First-principles data

| formula | symmetry | system | method | remark | result | measured |
|---|---|---|---|---|---|---|
| Cd₃Pd | Pm-3m, No. 221 | Co at the Pd position (CoPd), 1 out of 8 | r2SCAN meta-GGA | - | N(E) within ~0.4 eV of E_F 0.319 states/eV per atom; spin polarisation in the vicinity of the Fermi level -3.88 % | - |
| Sn2Si3Ge5 | C2 | - | DFT (PBEsol) | - | formation energy per atom 0.0 eV per atom | - |
| IrAl3 | C2/m | (010) surface, 7.3 Å film | DFT (PBEsol) | - | N(E) within ~0.2 eV of E_F 0.431 states/eV per atom | - |
| chalcopyrite silver aluminum disulfide | - | neutral S vacancy (VS), periodic cell with 32 atoms | HSE06@PBE | - | theoretical largest spacing between adjacent energy levels near the Fermi level 2.635 eV; theoretical HOMO-LUMO gap 2.635 eV | undoped AgAlS2 (chalcopyrite, I-42d): band gap 3.13 eV |
| (001) MnP-type platinum monosilicide surface | - | 8.9-Å-thick slab | rev-vdW-DF2 | - | work function φ 4.9 eV | PtSi (Pnma): work function 5.4 eV (300 K) |
| (11-20) Cd₂SeTe surface | P3m1, No. 156 | 9.1-Å-thick slab | PBE+D3(BJ) | doubtful: it includes the strain energy of another functional's geometry | surface energy per unit area 0.3 J/m^2 | - |
| (100) Al₄CuRu surface | I422, No. 97 | 11.9-Å-thick slab | DFT (PBEsol) | - | work function φ 4.2 eV | - |
| Hf₄S₅Se₃ | - | atomically thin sheet | PET-OMAD-S (machine-learned potential) | doubtful: the cell and its end members may not have kept one structure | mixing enthalpy ΔH_mix with respect to HfSe₂ and HfS₂ in the same 2D structure -0.641 meV per atom | - |
| LiSbTe2 | P-421m | (100) surface, 11.0 Å film | HSE06 hybrid DFT | - | ionization energy 5.1 eV | - |
| TaNbC2 | P-6m2 | (11-20) surface, 7.3 Å film | r2SCAN meta-GGA | - | work function φ 4.0 eV | - |
| C₃Si₅ | P-43m, No. 215 | - | DFT (PBE) | - | volume 13 Å³ per atom | - |
| CdI2-type tin(IV) selenide | - | atomically thin sheet, layer count 2 | PBE+D3 | - | ionization energy 5.9 eV | - |
| CdMg₃O₅Zn | P2/m, No. 10 | - | DFT (PBE) | - | mean bond length at the Zn site for 6-fold coordination 2.226 Å; mean bond length at the Cd site for 6-fold coordination 2.302 Å | - |
| (11-20) AgAuIn surface | R3m, No. 160 | 6.2-Å-thick slab | r2SCAN meta-GGA | - | work function φ 4.4 eV | - |
| magnesium metal | Fm-3m, No. 225 | Li on a lattice site (LiMg), 1 out of 27 | r2SCAN meta-GGA | - | substitutional energy -0.1 eV | - |
| (010) AsIn₃NP surface | Cm, No. 8 | 8.1-Å-thick slab | HSE06+D3(BJ) | - | theoretical VBM–CBM gap 1.6 eV | - |
| BrHg₂P | R3m, No. 160 | neutral Hg vacancy (VHg) (3-fold site), 28-atom cell, μ_i = μ_i(pure element) | PET-OMat-S (machine-learned potential) | - | E_form 1.5 eV | - |
| Li3Ag2 | P4/mmm | (110) surface, 4.5 Å film | DFT (PBEsol) | doubtful | N(E) within ~0.2 eV of E_F 0.312 states/eV per atom | - |
| FeHgPt₂ | P4/mmm, No. 123 | - | DFT-LDA | - | theoretical VBM–CBM gap 0.0 eV | - |
| (110) Al₇Co surface | P2/m, No. 10 | 4.8-Å-thick slab | r2SCAN meta-GGA | - | theoretical VBM–CBM gap 0.0 eV | - |
| (100) SSeSn₂ surface | Pmn2₁, No. 31 | 4.1-Å-thick slab | DFT (PBE) | - | theoretical min. direct gap 1.058 eV | - |
| (0001) 2H-elemental silver surface | - | 14.4-Å-thick slab | PW91 | - | N(E) within ~0.2 eV of E_F 0.297 states/eV per atom | - |
| GaIn₃NSb₃ | Pm, No. 6 | - | r2SCAN meta-GGA | doubtful: it includes the strain energy of another functional's geometry | formation energy per atom 0.0 eV per atom | - |
| (11-20) N₂NbTi surface | P-6m2, No. 187 | 4.4-Å-thick slab | DFT (PBEsol) | - | surface energy per unit area 2.9 J/m^2 | - |
| AgCuNi₄SbSn | I-4m2, No. 119 | - | DFT (PBEsol) | - | formation energy per atom -0.1 eV per atom | - |
| NaTiWO4 | P3m1 | sheet, 1 layer | r2SCAN+D3(BJ) | doubtful | work function φ 6.8 eV | - |
| LaZrBr2 | R3m | - | vdW-DF-C09 | - | N(E) within ~0.2 eV of E_F 1.127 states/eV per atom; average band velocity magnitude at E_F 1.024 10⁵ m/s | - |
| (110) CuNiZn₂ surface | P4/mmm, No. 123 | 7.7-Å-thick slab | DFT (PBEsol) | doubtful: it includes the strain energy of another functional's geometry | surface energy per unit area 1.7 J/m^2 | - |
| clausthalite (lead(II) selenide) | - | - | GFN1-xTB (tight binding) | - | bulk modulus 97 GPa | bulk modulus 54.1 GPa |
| Mg2OsH6 | Fm-3m | (111) surface, 7.6 Å film | SCAN | - | ionization energy 5.3 eV | - |
| CdO₆Sn₂Zn | Cm, No. 8 | - | MACE-MPA-0 (machine-learned potential) | - | volume 14 Å³ per atom | - |
| Hf₃N₄Zr | P4/mmm, No. 123 | neutral Zr vacancy (VZr), 32-atom cell, μ_i = μ_i(pure element) | DFT (PBEsol) | doubtful: it includes the strain energy of another functional's geometry | E_form 3.0 eV | - |